First-principles data

When orthorhombic Ag2FeGeSe4 [Pmn21] is calculated with r²SCAN (remark: not the ground state), the formation energy from the elements is -0.3 eV per atom. Measurements on Ag2FeGeSe4 (phase not stated) find a formation enthalpy of -228.7 kJ/mol (298 K, first of two phase regions, EMF of galvanic cells).

We ran r²SCAN on cubic SrNbO3 (under 5 GPa) and found that its unit cell dimension a is 4.005 Å, its calculated density is 5.908 g/cm³, its average nearest-neighbor distance is 2.168 Å, its shortest O–X distance (X in the first shell) is 2.002 Å, its longest O–neighbour distance in the first coordination sphere is 2.002 Å and its volume strain εV is -2.470 %. Experiment gives SrNbO3 (cubic perovskite, Pm-3m) at ambient pressure a = 4.023 Å.

When Pd5CuCd4 [P4/mmm] (+4.5% uniaxial strain along [110]) is calculated with r²SCAN, the near-Fermi-level density of states (DOS, window half-width ≈ 0.2 eV) is 0.323 states/eV per atom, the strain energy is 10.93 meV per atom and the stress along the uniaxial loading direction (positive for tension) is 3.470 GPa.

When rhombohedral C4Cl3CoO4Si [R3] (+0.75% [11-20] uniaxial strain) is calculated with HSE06+D3, the cell volume per atom is 20 Å³/atom.

When monoclinic Ga5Sb3N5As3 [Pm] is calculated with PBEsol, the cell volume per atom is 17 Å³/atom.

We ran HSE06 on trigonal Ga4NP2As [P3m1] (30% unlike-species pairs, P3m1 ordering) (remark: doubtful: it includes the strain energy of another functional's geometry) and found that its energy difference ΔE with respect to the P3m1 arrangement having 20% dissimilar-atom pairs is -1.009 meV per atom.

When Lu6Cu2ZnAg3 [I4mm] is calculated with HSE06, the formation energy from the elements is -0.3 eV per atom.

We ran HSE06+D3(BJ) on C2Cl3N [P21/c] (at 1.5 GPa) and found that its calculated band gap Eg is 5.8 eV.

When thortveitite-type Mg2As2O7 [C2/m] is calculated with PBEsol, the conduction-band effective mass is 0.40 m0.

When monoclinic Sc4PSeS2 [P2/m] ((100) biaxial strain, ε = -1%) is calculated with PET-OMat-S (machine-learned potential), the strain energy is 1.714 meV per atom and the average in-plane stress (tensile positive) is -1.454 GPa.

We ran PBEsol on monoclinic CaFeSi2O6 [C2/c] (NM calculation) and found that its energy relative to the ferromagnetically initialized state is 1003 meV per Fe atom.

We ran MACE-MPA-0 (machine-learned potential) on triclinic AgSnCl3 [P1] and found that its frequency of the lowest Γ-point optical mode (negative values denote imaginary frequencies) is 37.40 1/cm.

When hexagonal Ni2Cu2InSn [P-6m2] is calculated with SOGGA, the near-Fermi-level density of states (DOS, window half-width ≈ 0.2 eV) is 0.343 states/eV per atom.

When cubic BeHg3S4 [P-43m] (under 2 GPa) is calculated with rMGGAC, the conduction-band effective mass is 0.18 m0.

When rhombohedral Pb4SnSe5 [R-3m] (under 3 GPa) is calculated with GW (G0W0@r2SCAN), the calculated direct band gap is 0.171 eV.

When monoclinic VAu4 [C2/m] ((001) biaxial strain, ε = -1.6%) is calculated with r²SCAN, the near-Fermi-level density of states (DOS, window half-width ≈ 0.4 eV) is 0.460 states/eV per atom, the maximum site-projected spin moment is 2.413 μ_B, the strain energy is 4.619 meV per atom and the average in-plane stress (tensile positive) is -2.705 GPa. Experiment gives unstrained VAu4 (I4/m) an ordered moment of 1 μB (for V, pulsed-field magnetization).

We ran r²SCAN on Mo5Al2C2N [R-3m] (at 10 GPa) and found that its cell volume per atom is 12 Å³/atom.

When Bi2InS4Cl [C2/m] is calculated with LAK (remark: doubtful), the harmonic mean of the directional hole effective masses is 0.893 m0.

We ran PBEsol on tetragonal SrPd2Si2 [P4/nmm] and found that its near-Fermi-level density of states (DOS, window half-width ≈ 0.2 eV) is 0.456 states/eV per atom.

We ran PBEsol on monoclinic Ni2ZnSi2 [C2/m] (remark: without LO-TO splitting) and found that its highest optical phonon frequency at Γ is 409 1/cm.

We ran r²SCAN on tetragonal Sr2NiSO6 [I4/m] and found that its magnetic moment is 0.2 μB per atom.

We ran PBEsol on Ba2BiTaO6 [C2/m] (-1% uniaxial strain along [100]) (remark: without LO-TO splitting) and found that its highest optical phonon frequency at Γ is 763 1/cm.

We ran WC on hexagonal Mn5Co [P-62m] (sheared by +1.5% between the [0001] and [11-20] axes) and found that its near-Fermi-level density of states (DOS, window half-width ≈ 0.2 eV) is 1.235 states/eV per atom.

We ran PBEsol+SOC on tetragonal Ag2CoI4 [P-42m] (up-up-down spin configuration) and found that its magnetic moment is 0.1 μB per atom.